| Compound | Space group | Case | Functional | Remark | Result | expt. |
|---|---|---|---|---|---|---|
| Pb2FeSe2Te | P3m1 | - | r²SCAN | - | magnetic moment 0.67 Bohr magnetons per atom | - |
| CoNiCu2 | Pmmm | - | DFT-LDA | - | average DOS within approximately ±0.2 eV of the Fermi level 1.256 states/eV per atom; Fermi-surface average of v_F 2.371 10⁵ m/s; spin polarization ratio near the Fermi energy -65.76 %; highest spin magnetic moment among all atomic sites 1.532 μB | - |
| CsRbBr2 | P-3m1 | - | GGA-PBE | without LO-TO splitting | highest optical phonon frequency at Γ 84 1/cm | - |
| Th5Sn3 | P6_3/mcm | - | r²SCAN | - | Voigt–Reuss–Hill shear modulus 37.93 GPa; Young's modulus (Voigt–Reuss–Hill average) 97.37 GPa; c11 137.2 GPa; c12 65.78 GPa; c13 33.84 GPa; c33 136.7 GPa | - |
| RuTi2 | Fm-3m | - | r²SCAN | - | average DOS within approximately ±0.2 eV of the Fermi level 1.363 states/eV per atom | - |
| ordered Sn0.75Si0.25O2 | C2/m | - | r²SCAN | - | calculated minimum direct energy gap 2.114 eV | - |
| NbMoPt6 | P-6m2 | - | r²SCAN | - | enthalpy of formation -0.48 eV/atom | - |
| epsilon-FeSi-type NiSi | - | - | GGA-PBEsol | - | enthalpy of formation -0.49 eV/atom | NiSi (Pnma): formation enthalpy = -86.3 kJ/mol |
| GaAlO3 | R-3 | (0001) biaxial strain, ε_∥ = +1.5%, ε_⊥ = 0 | MACE-MPA-0 (machine-learned potential) | - | ΔE vs. the undeformed cell 7.165 meV/atom; mean biaxial stress (tension positive) 7.928 GPa | - |
| In3GaTe2Se2 | C2 | (010) biaxial strain, ε = +1.5% | GGA-PBEsol | - | cell volume per atom 28.3 A^3/atom | - |
| scheelite SrWO4 | I41/a | +3.6% uniaxial strain along [001], other dimensions held | HSE06@PBE | - | calculated minimum direct energy gap 6.246 eV | - |
| Ta2W2MoN5 | P3m1 | (0001) biaxial strain, ε = +0.8% | PET-MAD-S 1.6 (machine-learned potential) | - | cell volume per atom 10.5 A^3/atom | - |
| double perovskite Cs2KAgF6 | - | - | GGA-PBEsol | - | enthalpy of formation -2.11 eV/atom | - |
| ScSbSe2Te | P2/m | - | PBE+D3(BJ) | doubtful: the gap is so narrow that the bands may be inverted | directional harmonic mean hole mass ⟨1/m_h*⟩⁻¹ 0.255 m₀ | - |
| Sc2In2Al3N7 | R3m | (0001) biaxial strain, ε = -2% | CHGNet 0.3.0 (machine-learned potential) | - | ΔE vs. the undeformed cell 9.662 meV/atom; mean biaxial stress (tension positive) -7.155 GPa | - |
| Ta3NbN4O4 | Cm | (001) biaxial strain, ε = +2% | r²SCAN | doubtful | directional harmonic mean hole mass ⟨1/m_h*⟩⁻¹ 2.024 m₀; ΔE vs. the undeformed cell 15.07 meV/atom | - |
| ZnGaAlO4 | Imma | (100) biaxial strain, ε = +3% | PET-OMat-S+D3(BJ) (machine-learned potential) | - | cell volume per atom 10.5 A^3/atom | - |
| Sb2Se | P4/nmm | - | r²SCAN+rVV10 | - | average DOS within approximately ±0.2 eV of the Fermi level 0.391 states/eV per atom | - |
| ordered In0.5Ga0.5Se | P-6m2 | - | PBE+D3 | - | enthalpy of formation -0.57 eV/atom | - |
| Ga2BP3 | Imm2 | (001) biaxial strain, ε = -3% | MACE-MPA-0 (machine-learned potential) | - | ΔE vs. the undeformed cell 11.99 meV/atom; mean biaxial stress (tension positive) -3.673 GPa | - |
| Pt2HgTe3 | P-3m1 | - | GGA-PBE | - | calculated band gap E_g 0.00 eV | - |
| wurtzite Si0.5Ge0.5 | P6_3mc | - | PBE0@PBE | - | calculated minimum direct energy gap 1.663 eV | - |
| BaSrSb4O12 | P2/m | +1.5% uniaxial strain along [100] | vdW-DF2 | doubtful | directional harmonic mean hole mass ⟨1/m_h*⟩⁻¹ 3.073 m₀ | - |
| theta-Al2O3 | - | uniaxial strain ∥ [001]: +2.4% | rigid-ion Morse (force field) | - | ΔE vs. the undeformed cell 2.807 meV/atom; uniaxial stress (tension positive) 3.732 GPa | - |